formula; space group; system; observed; theory; remark; result
CSi7; P3m1; -; -; MEAM (force field); -; atomic volume 17.5 Å^3/atom
rhombohedral Y2Sc2BN5; R3m; -; -; DFT-PBEsol; -; "ρ_calc 5.157 g cm⁻³; mean nearest-neighbor separation 2.212 angstrom; a-axis length 3.206 angstrom; length of lattice vector c 37.83 angstrom; mean distance d_avg of the 6 nearest atoms from the B site 2.063 angstrom"
Zr4C3N; Pm-3m; -; -; PET-MAD-S 1.6 (machine-learned potential); -; "v_L (polycrystal) 7.999 km s⁻¹; isotropic aggregate V_S 4.914 km s⁻¹; θ_D from the mean sound velocity 689.0 K"
tetragonal ZrNbN2; P4/mmm; +3.6% biaxial strain in the (001) plane; -; DFT-PBE; -; calculated energy band gap 0.00 eV
face-centered cubic Ta; -; -; Ta (P-421m): volume = 18.41 Å³/atom (diffraction); DFT (LDA); -; atomic volume 17.8 Å^3/atom
CoNbS4; -; sheet, +1.5% uniaxial strain along a shortest lattice vector; -; hybrid DFT (HSE06); doubtful: the step to a band edge, which was taken from another method's bands, may not hold here; calculated minimum direct band gap 1.198 eV
baddeleyite-type TiO2; -; -; density = 4.72 g/cm³ (akaogiite); DFT-PBE; -; "ρ_calc 4.435 g cm⁻³; mean nearest-neighbor separation 1.907 angstrom; a-axis length 4.855 angstrom; b-axis lattice constant 4.905 angstrom; length of lattice vector c 5.105 angstrom; conventional unit-cell parameter β 100.3 °"
cubic Cs2TlNiF6; Fm-3m; at 15 GPa; -; RPBE; -; "density of electronic states g(E) within roughly 0.2 eV on either side of the Fermi level 0.195 states/eV per atom; spin polarization around the Fermi energy -62.44 %; maximum atom-resolved spin moment 1.353 μB"
trigonal ZrVS4; P-3m1; +1% biaxial strain in the (0001) plane; -; hybrid DFT (HSE06); -; calculated energy band gap 0.00 eV
tetragonal CaSrNb2O6; P4/mmm; -; -; PBE+rVV10L; doubtful: it includes the strain energy of another functional's geometry; E_f -2.88 eV/atom
trigonal GaAl2Sb3; P3m1; -2.4% uniaxial strain along [0001]; -; DFT-PBE; -; "a-axis length 4.428 angstrom; length of lattice vector c 10.51 angstrom; ρ_calc 4.552 g cm⁻³; mean nearest-neighbor separation 2.662 angstrom; shortest center-to-vertex distance in the Ga coordination polyhedron 2.658 angstrom; longest Ga bond length in the first coordination shell 2.692 angstrom"
CsK; Pm-3m; -3% biaxial strain in the (001) plane, other dimensions held; -; DFT (r2SCAN); without LO-TO splitting; highest optical phonon frequency at Γ 58 1/cm
GaS; -; atomically thin sheet; -; HSE06@PBE; -; electron affinity 3.50 eV
monoclinic Hf2ZrCN2; C2/m; C2/m order; -; PET-OMat-S (machine-learned potential); -; atomic volume 12.1 Å^3/atom
monoclinic W2TiVO8; Cm; -; -; revTPSS; doubtful: it includes the strain energy of another functional's geometry; E_f -2.14 eV/atom
tetragonal CsScCl4; P4_2/nmc; +2% biaxial strain in the (001) plane; -; DFT-PBEsol; -; atomic volume 38.6 Å^3/atom
AlN; -; -; formation enthalpy = -302 kJ/mol; PBEsol+D3(BJ); doubtful: it includes the strain energy of another functional's geometry; E_f -1.50 eV/atom
PdAu7; Cmmm; -; -; EAM (force field); without LO-TO splitting; highest optical phonon frequency at Γ 143 1/cm
monoclinic Ga5AlAs6; Cm; +1.6% uniaxial strain along [001]; -; DFT-PBEsol; -; "hole effective mass m_h* harmonically averaged over directions 0.077 m₀; total energy per atom referenced to zero strain 1.910 meV/atom; uniaxial tensile stress (negative in compression) 1.712 GPa"
monoclinic Sc4InN5; C2/m; +2% biaxial strain in the (001) plane; -; DFT (r2SCAN); -; "hole effective mass m_h* harmonically averaged over directions 0.561 m₀; mean in-plane normal stress in the tension-positive convention 7.787 GPa"
cubic InAlO3; Pm-3m; -; -; DFT (r2SCAN); -; "density of electronic states g(E) within roughly 0.2 eV on either side of the Fermi level 0.164 states/eV per atom; polycrystalline shear modulus in the Voigt-Reuss-Hill approximation 103.0 GPa; polycrystalline Young's modulus (Hill) 265.3 GPa; elastic constant C11 326.0 GPa; elastic constant C12 150.3 GPa; elastic constant C44 114.4 GPa"
trigonal W2MoS6; P3m1; +3% biaxial strain in the (0001) plane; -; DFT (LDA); -; atomic volume 17.7 Å^3/atom
Lu2Si2O7; C2/m; on the lattice of In2Si2O7; -; DFT-PBE; doubtful; hole effective mass m_h* harmonically averaged over directions 3.008 m₀
monoclinic Sc4InBN6; Cm; -; -; vdW-DF-cx; -; m_e* 0.64 m₀